Simulation summary

Pb2HgS3 (#12); r2SCAN; V/N: 25.8 Å³ per atom
SrRhZnIn (#160); r2SCAN+D3(BJ); V/N: 23.8 Å³ per atom
ordered Cd0.8Hg0.2S0.4Te0.2Se0.4 (#8); PBEsol; V/N: 28.0 Å³ per atom
Pd4Cd2Ag3 (Immm); MACE-MPA-0 (machine-learned potential); V/N: 17.2 Å³ per atom
ZnAlNO (#29); r2SCAN; V/N: 11.0 Å³ per atom
ZrNi2Sn (#194); r2SCAN; V/N: 15.8 Å³ per atom; vs expt.: ZrNi2Sn (Fm-3m): volume = 15.45 Å³/atom (diffraction)
Cu2GeS2Se (Imm2); r2SCAN; V/N: 19.3 Å³ per atom
PtAs (#194); r2SCAN; V/N: 17.8 Å³ per atom
Mg2Pd3Pb (#12); SG4; V/N: 16.8 Å³ per atom
PdAg (#187); r2SCAN; V/N: 16.0 Å³ per atom
ordered Mg0.25Cd0.25Zn0.5O (#119); MACE-MPA-0 (machine-learned potential); V/N: 11.0 Å³ per atom
InAsS3 (Immm); SevenNet-l3i5 (machine-learned potential); V/N: 26.7 Å³ per atom